DFT results

We ran HSE06 on NbCuK2Se4 (Fddd, no. 70) and found that its calculated Eg (direct) is 2.68 eV.
When Ta3LaSr2O11 (Immm, no. 71) is calculated with HSE06, the calculated Eg (direct) is 4.65 eV and the calculated band gap with SOC is 4.49 eV.
In experiments on GaTe (P63/mmc), the smallest direct gap is 1.45 eV (film, optical transmission). When hexagonal GaTe is calculated with HSE06, the calculated Eg (direct) is 1.26 eV and the calculated band gap with SOC is 0.62 eV.
We ran HSE06 on BeHgS2 (I-42d, no. 122) and found that its calculated Eg (direct) is 2.53 eV, its calculated band gap with SOC is 2.52 eV, its density is 5.94 g cm⁻³ and its signed distance to the hull of all other phases (positive above) is 39 meV/atom.
Experiment gives ZrNa2O3 (hexagonal) a density of 4 g/cm³. We ran HSE06 on ZrNa2O3 (C2/c, no. 15) and found that its calculated Eg (direct) is 6.31 eV, its calculated band gap with SOC is 6.25 eV, its density is 4.11 g cm⁻³ and its signed distance to the hull of all other phases (positive above) is -145 meV/atom.
When In2AgAsTe2 (I-4m2, no. 119) is calculated with r2SCAN+rVV10, the calculated Eg (direct) is 0.12 eV.
When ordered In2Se2.5S0.5 (C2/m, no. 12) is calculated with HSE06, the calculated Eg (direct) is 0.51 eV and the calculated band gap with SOC is 0.28 eV.
We ran HSE06 on Ba2CdP2 (Cmc21) and found that its calculated Eg (direct) is 1.36 eV and its calculated band gap with SOC is 1.35 eV.
When Al2BeSiN4 (Pc, no. 7) is calculated with HSE06, the calculated Eg (direct) is 6.53 eV.
Experimentally, Ga2Mg2SrN4 (tetragonal, I4/m) has a density of 4.77 g/cm³ (173 K, calculated from X-ray cell). We ran HSE06 on Ga2Mg2SrN4 (C2/m, no. 12) and found that its calculated Eg (direct) is 2.85 eV, its calculated band gap with SOC is 2.85 eV, its density is 4.75 g cm⁻³ and its signed distance to the hull of all other phases (positive above) is -27 meV/atom.
When GaCsP (Immm, no. 71) is calculated with HSE06, the calculated Eg (direct) is 1.19 eV.
In experiments on BaTiO3 (perovskite, P4mm), the density is 6.02 g/cm³. In experiments on BaTiO3 (phase not stated), the band gap is 3.41 eV (polycrystal, thermal gap extrapolated to 0 K from high-temperature redox enthalpies, high-temperature equilibrium conductivity). In experiments on BaTiO3 (tetragonal, P4mm), the smallest direct gap is 3.13 eV (single crystal, 298 K, from k^2 extrapolation, optical absorption edge). We ran HSE06 on BaTiO3 (Amm2) and found that its calculated Eg (direct) is 4.37 eV, its calculated band gap with SOC is 3.88 eV, its density is 5.99 g cm⁻³ and its signed distance to the hull of all other phases (positive above) is -28 meV/atom.
We ran HSE06 on AgTlSe (Pnma, no. 62) and found that its calculated Eg (direct) is 1.21 eV.
We ran HSE06 on WHg2O4 (C2/c, no. 15) and found that its calculated Eg (direct) is 3.14 eV, its density is 9.17 g cm⁻³ and its signed distance to the hull of all other phases (positive above) is -30 meV/atom.
Experiment gives GaLaO3 (Pnma) a band gap of 4.4 eV and a density of 7.208 g/cm³ (perovskite, from unit-cell volume). When orthorhombic GaLaO3 (Pnma, no. 62) is calculated with HSE06, the calculated Eg (direct) is 5.56 eV, the density is 7.23 g cm⁻³ and the signed distance to the hull of all other phases (positive above) is 14 meV/atom.
When HgAg2SiTeS3 (Cm, no. 8) is calculated with HSE06, the calculated Eg (direct) is 1.33 eV.
When TiBa2O4 (I4/mmm, no. 139) is calculated with HSE06, the calculated Eg (direct) is 3.47 eV.
When CdBeSi2As4 (I-4, no. 82) is calculated with HSE06, the calculated Eg (direct) is 1.84 eV, the calculated band gap with SOC is 1.69 eV, the density is 4.64 g cm⁻³ and the signed distance to the hull of all other phases (positive above) is 46 meV/atom.
When MoYN3 (C2/c, no. 15) is calculated with HSE06, the calculated Eg (direct) is 3.20 eV and the calculated band gap with SOC is 2.98 eV.
When MoTbO4Cl (C2/m, no. 12) is calculated with HSE06 (remark: 4f levels left out), the calculated Eg (direct) is 4.21 eV.
When Sc2Te5O13 (P-1, no. 2) is calculated with HSE06, the calculated Eg (direct) is 4.29 eV.
When Ag2S2O7 (P-1, no. 2) is calculated with HSE06, the calculated Eg (direct) is 4.71 eV.
We ran HSE06 on PtSiSb (Pbca, no. 61) and found that its calculated Eg (direct) is 0.59 eV and its calculated band gap with SOC is 0.41 eV.
When CuSbS (Pnma, no. 62) is calculated with HSE06, the calculated Eg (direct) is 0.65 eV and the calculated band gap with SOC is 0.57 eV.
We ran HSE06 on CuC2N3 (Cmcm, no. 63) and found that its calculated Eg (direct) is 3.62 eV.
We ran HSE06 on ZrLu2O5 (C2/c, no. 15) and found that its calculated Eg (direct) is 5.96 eV and its calculated band gap with SOC is 5.86 eV.
We ran HSE06 on Cu3Sm3Sb4 (I-43d, no. 220) (remark: 4f levels left out) and found that its calculated Eg (direct) is 0.60 eV.
We ran HSE06 on AlHg2CuSe4 (I-4, no. 82) and found that its calculated Eg (direct) is 0.88 eV and its calculated band gap with SOC is 0.79 eV.
In the lab, CuSr2O3 (Immm) shows a band gap of 1.5 eV (single-chain cuprate). When CuSr2O3 (Immm, no. 71) is calculated with r2SCAN+rVV10, the calculated Eg (direct) is 1.24 eV.
We ran HSE06 on SnRb2As2 (Ibam, no. 72) and found that its calculated Eg (direct) is 1.87 eV and its calculated band gap with SOC is 1.58 eV.
We ran HSE06 on CuNdS2 (P2_1/c, no. 14) (remark: 4f levels left out) and found that its calculated Eg (direct) is 2.15 eV and its calculated band gap with SOC is 2.14 eV.
We ran HSE06 on Sr2H2Te (I4/mmm) and found that its calculated Eg (direct) is 2.64 eV, its density is 4.49 g cm⁻³ and its signed distance to the hull of all other phases (positive above) is 6 meV/atom.